Simulation summary

With r2SCAN+U, we obtain for CaMnRuO₆ (P312, no. 149) a plasma frequency of 0.73 eV, a rms Fermi velocity of 0.70 ×10⁵ m/s, a resistivity times mean free path of 69.5 ×10⁻¹⁶ Ω m², a lowest plasma frequency of 0.59 eV, a highest plasma frequency of 0.95 eV and a resistivity times mean free path along best axis of 43.9 ×10⁻¹⁶ Ω m². Calculations on lithium platinate (C2/m, no. 12) with r²SCAN yield an elastic constant (C11) of 232 GPa, an elastic constant (C12) of 96.4 GPa, an elastic constant (C13) of 62.2 GPa, an elastic constant (C22) of 231 GPa, an elastic constant (C23) of 61.8 GPa and an elastic constant (C33) of 173 GPa. Calculations on Sc8RuCu2 (C2/m) with r²SCAN yield a mean Bader charge (Sc) of 1.23 e, a mean Bader charge (Ru) of -3.98 e and a mean Bader charge (Cu) of -2.93 e. Calculations on Sc₅GaSn₃ (P6₃/mcm, no. 193) with r²SCAN yield a mean Bader charge (Sc) of 1.40 e, a mean Bader charge (Ga) of -1.27 e and a mean Bader charge (Sn) of -1.91 e. With r²SCAN, we obtain for RhPd₂Pt₆ (C2/m, no. 12) a colour CIELAB (L*) of 91, a colour CIELAB (a*) of 1, a colour CIELAB (b*) of 3 and a colour CIELAB (C*) of 3. With r²SCAN, we obtain for YScAgAu (P4mm, no. 99) an absorption of a small sphere in water (400 to 700 nm) of 29 μm²/μm³ and an absorption of a small sphere in water (700 to 1350 nm) of 8.2 μm²/μm³. Calculations on Cs₂Ag₂NpTe₄ (C2/m, no. 12) with r2SCAN+rVV10 yield a band centre from the valence band top (filled shells, Np 5f) of -1.20 eV, an electrons per atom (filled shells, Te 5s) of 1.7, a band centre from the valence band top (filled shells, Te 5s) of -10.71 eV, an electrons per atom (filled shells, Te 5p) of 4.7 and a band centre from the valence band top (filled shells, Te 5p) of -2.03 eV. Calculations on CaMg₉Ag₂ (I4₁/amd, no. 141) with r²SCAN yield a field gradient Vzz (Ca) of -0.39 ×10²¹ V/m², a field gradient's asymmetry (Ca) of 0.00, a quadrupole coupling size (Ca) of 0.382 MHz, a highest NQR line (Ca) of 0.082 MHz, a field gradient Vzz (Ag) of 2.79 ×10²¹ V/m² and a field gradient's asymmetry (Ag) of 0.33. Calculations on ZrAu₂Zn (Pmmn, no. 59) with r²SCAN yield a colour CIELAB (L*) of 75, a colour CIELAB (a*) of 2, a colour CIELAB (b*) of 5 and a colour CIELAB (C*) of 5. With r²SCAN, we obtain for YIrAsO (P4/nmm, no. 129) an electrons per atom (filled shells, Y 4d) of 1.4, a band centre from the Fermi level (filled shells, Y 4d) of -5.14 eV, an electrons per atom (filled shells, Ir 5d) of 7.9, a band centre from the Fermi level (filled shells, Ir 5d) of -3.96 eV, an electrons per atom (filled shells, As 4s) of 1.6 and a band centre from the Fermi level (filled shells, As 4s) of -12.67 eV. With r²SCAN, we obtain for VNi₆Ga (P4/mmm, no. 123) a states at the Fermi level per eV per atom of its element (V 3d) of 0.17, a states at the Fermi level per eV per atom of its element (Ni 3d) of 0.18, a states at the Fermi level per eV per atom of its element (Ga 4s) of 0.012 and a states at the Fermi level per eV per atom of its element (Ga 4p) of 0.13. Calculations on CrFe (P4/nmm) with r²SCAN yield a net moment of 0.00 μB per atom. Experimentally, Fe0.5Cr0.5 (alloy, Im-3m) has a saturation moment per atom of 0.93 μB (saturation magnetisation at 0 K). With r²SCAN, we obtain for RbBa₂BiO₅ (Immm, no. 71) a mean Bader charge (Rb) of 0.85 e, a mean Bader charge (Ba) of 1.54 e, a mean Bader charge (Bi) of 2.51 e and a mean Bader charge (O) of -1.29 e. With r²SCAN, we obtain for MnPd₁₀ (C2/m, no. 12) a bulk modulus of 176 GPa. With r²SCAN, we obtain for Ba2Sr2Sn15 (R-3m) a mean Bader charge (Ba) of 1.29 e, a mean Bader charge (Sr) of 1.28 e and a mean Bader charge (Sn) of -0.34 e. Calculations on ordered Hg₀.₅Zn₀.₅O (R3̄m, no. 166) with r²SCAN yield a distance to the next valence band of 0.00 eV.